Within r2SCAN+D3(BJ), InSCl (No. 160) is found to have a theoretical bandgap of 2.44 eV.

ZnCd2C3N6 (No. 12) (+2% (010) biaxial strain) was studied in DD-RSH-CAM, where its theoretical bandgap equals 4.56 eV.

VCo3Zn2 (No. 123) was studied in HSEsol, where its theoretical bandgap equals 0.00 eV.

Within HSE06, TaWMoRh (No. 99) is found to have a theoretical bandgap of 0.00 eV.

MgPb3Sn2S6 (No. 156) (constrained to the MgPb3Sn2Se6 lattice) was studied in HSE06, where its theoretical bandgap equals 1.36 eV.

vacancy-ordered double perovskite Cs2PbCl6 (No. 225) was studied in evGW@r2SCAN, where its theoretical bandgap equals 4.42 eV.

Within HSE06, Mo6IrPt (No. 123) is found to have a theoretical bandgap of 0.00 eV.

AlBNP (No. 26) (+3% (001) biaxial strain, out-of-plane dimension fixed) was studied in PBEsol, where its theoretical bandgap equals 0.45 eV.

BeZnCd4S6 (No. 8) was studied in DD-r2SCANH, where its theoretical bandgap equals 3.34 eV.

CdSiPAs (No. 24) was studied in HSE06, where its theoretical bandgap equals 1.88 eV.

Within LDA, Mg2PbGePAs3 (No. 1) (constrained to the Mg2SnPbPAs3 lattice) (remark: doubtful: the gap is so narrow that the bands may be crossed or inverted) is found to have a theoretical bandgap of 0.11 eV.

Within r2SCAN, KCuS (No. 187) is found to have a theoretical bandgap of 0.79 eV.

ThSiSe (No. 139) was studied in HISS, where its theoretical bandgap equals 0.00 eV.

Within r2SCAN, Cu2Ga2TeSe3 (C2) is found to have a theoretical bandgap of 0.56 eV.

Te2As2S (R-3m) (at 2 GPa) was studied in r2SCAN+D3(BJ), where its theoretical bandgap equals 0.66 eV.

NbGeSe (No. 129) was studied in LDA, where its theoretical bandgap equals 0.00 eV.

IrIn6 (No. 123) (+1.5% (110) biaxial strain) was studied in HISS, where its theoretical bandgap equals 0.00 eV.

TaNbCuAl3 (No. 160) (uniaxial strain ∥ [1-100]: -1%) was studied in r2SCAN, where its theoretical bandgap equals 0.00 eV.

Within DD-PBE0, In5Al3P5As3 (No. 156) is found to have a theoretical bandgap of 1.29 eV.

Within evGW0@r2SCAN, AlSeH (No. 1) is found to have a theoretical bandgap of 3.27 eV.

LaCuSb (I41md) was studied in LDA, where its theoretical bandgap equals 0.00 eV.

Within PBEsol, HfWO4 (No. 109) is found to have a theoretical bandgap of 0.00 eV.

MgCd2Sb2 (No. 164) (constrained to the MgCd2As2 lattice) was studied in r2SCAN+rVV10, where its theoretical bandgap equals 0.00 eV.

Ta2V4N3 (C2/m) was studied in HSE06, where its theoretical bandgap equals 0.00 eV.

Within HSE06, OsGa3 (No. 136) (6 GPa) is found to have a theoretical bandgap of 1.09 eV.

Within PBEsol, AgSnGaF6 (P312) (-1% biaxial strain in the (11-20) plane) is found to have a theoretical bandgap of 2.50 eV.

Within HSEsol+SOC, Cd2HgZn3S6 (No. 156) (+1% (10-10) biaxial strain) is found to have a theoretical bandgap of 1.65 eV.

ZrIr2Zn (No. 123) (+1.5% (110) biaxial strain, out-of-plane dimension fixed) was studied in r2SCAN+SOC, where its theoretical bandgap equals 0.00 eV.

Within HSE06, Zn5S2Se2Te (No. 160) is found to have a theoretical bandgap of 1.24 eV.

Within GFN1-xTB (tight binding), 2H-WS2 (sheared by +6.75% between the [0001] and [1-100] axes) (remark: doubtful: it relaxed to a cell whose proportions differ from the given one's by over 8%) is found to have a theoretical bandgap of 1.80 eV. In the lab, unstrained WS2 (2H, P63/mmc) shows a band gap of 1.35 eV.

Within PBEsol0, GaTaO4 (No. 65) is found to have a theoretical bandgap of 4.24 eV. When GaTaO4 (P2/c) is measured, the band gap is 4.61 eV (powder, diffuse reflectance).

TaCuGe2 (P4/nmm) was studied in HSE06, where its theoretical bandgap equals 0.00 eV.